First-principles data

| Crystal | Space group | System | Method | Result | expt. |
|---|---|---|---|---|---|
| CdHgBe2S4 | P3m1, No. 156 | - | MACE-MPA-0 (machine-learned potential) | elastic constant C44 21.52 GPa; Poisson's ratio (Hill average) 0.329; longitudinal speed of sound in a polycrystal 4.446 km/s; transverse speed of sound in a polycrystal 2.243 km/s; elastic Debye temperature 275.4 K | - |
| ordered GeSe0.5Te0.5 | P4/mmm, No. 123 | at a pressure of 1.5 GPa | DFT-LDA | elastic constant C44 29.94 GPa; Poisson's ratio (Hill average) 0.208; longitudinal speed of sound in a polycrystal 4.584 km/s; transverse speed of sound in a polycrystal 2.783 km/s; elastic Debye temperature 322.7 K | - |
| Ti4InAlO2 | P-6m2, No. 187 | - | MACE-MPA-0 (machine-learned potential) | elastic constant C44 91.36 GPa | - |
| Ni6CdAlC2 | P4/mmm, No. 123 | - | MACE-MPA-0 (machine-learned potential) | elastic constant C44 47.13 GPa | - |
| rutile niobium(IV) oxide | - | - | MACE-MPA-0 (machine-learned potential) | elastic constant C44 69.69 GPa; Poisson's ratio (Hill average) 0.357; longitudinal speed of sound in a polycrystal 7.604 km/s; transverse speed of sound in a polycrystal 3.584 km/s; elastic Debye temperature 521.3 K | NbO2 (I41/a): Debye temperature = 597 K (from elastic constants, from low-temperature ultrasonic elastic constants); NbO2 (tetragonal, I41/a): Poisson's ratio = 0.319 (296 K, Hill average from single-crystal constants, ultrasonic pulse), longitudinal speed of sound = 7.877 km/s (298 K, Hill average from single-crystal constants, ultrasonic pulse), transverse speed of sound = 4.069 km/s (298 K, Hill average from single-crystal constants, ultrasonic pulse) |
| ordered In0.25Ga0.75Sb | P3m1, No. 156 | - | PET-MAD-S 1.6 (machine-learned potential) | elastic constant C44 21.71 GPa; Poisson's ratio (Hill average) 0.257; Vickers hardness (empirical estimate) 4.086 GPa; longitudinal speed of sound in a polycrystal 3.864 km/s; transverse speed of sound in a polycrystal 2.211 km/s; elastic Debye temperature 234.3 K | - |
| Ti3Mo3Co7 | R3m, No. 160 | - | MACE-MPA-0 (machine-learned potential) | elastic constant C44 59.22 GPa | - |
| KBiF4 | R-3m | - | SevenNet-l3i5 (machine-learned potential) | elastic constant C44 19.74 GPa; Poisson's ratio (Hill average) 0.288; longitudinal speed of sound in a polycrystal 3.700 km/s; transverse speed of sound in a polycrystal 2.019 km/s; elastic Debye temperature 257.2 K | - |
| Hf2Ti2CN3 | R-3m, No. 166 | - | SevenNet-l3i5 (machine-learned potential) | elastic constant C44 161.4 GPa | - |
| ordered In0.5Ga0.5As | P3m1, No. 156 | in the InGaSb2 lattice | DFT (PBEsol) | elastic constant C44 21.22 GPa; Poisson's ratio (Hill average) 0.040; longitudinal speed of sound in a polycrystal 3.306 km/s; transverse speed of sound in a polycrystal 2.289 km/s; elastic Debye temperature 234.5 K | - |
| In2PAs | R3m | - | GFN1-xTB (tight binding) | elastic constant C44 14.94 GPa; Poisson's ratio (Hill average) 0.362; Vickers hardness (empirical estimate) 2.739 GPa; longitudinal speed of sound in a polycrystal 4.053 km/s; transverse speed of sound in a polycrystal 1.884 km/s; elastic Debye temperature 209.9 K | - |
| copper(I) gallium oxide (CuGaO2) | P3m1, No. 156 | - | SevenNet-0 (machine-learned potential) | elastic constant C44 12.52 GPa | - |
| alpha-aluminium | - | - | revPBE+D3(BJ) | elastic constant C44 52.75 GPa | C44 = 28.5 GPa (cubic, single crystal, 298 K) |
| ordered CoSi0.25Ge0.75 | R3, No. 146 | - | PET-OMat-S (machine-learned potential) | elastic constant C44 70.96 GPa | - |
| CNb2 | P-3m1, No. 164 | - | PET-MAD-S 1.6 (machine-learned potential) | elastic constant C44 34.31 GPa; Poisson's ratio (Hill average) 0.368; longitudinal speed of sound in a polycrystal 6.035 km/s; transverse speed of sound in a polycrystal 2.753 km/s; elastic Debye temperature 381.8 K | NbC0.5 (alloy, rhombic): Debye temperature = 662 K (calorimetric) |
| WTiSi2 | P-6m2, No. 187 | - | MACE-MPA-0 (machine-learned potential) | elastic constant C44 97.76 GPa; Poisson's ratio (Hill average) 0.372; longitudinal speed of sound in a polycrystal 4.794 km/s; transverse speed of sound in a polycrystal 2.165 km/s; elastic Debye temperature 297.0 K | - |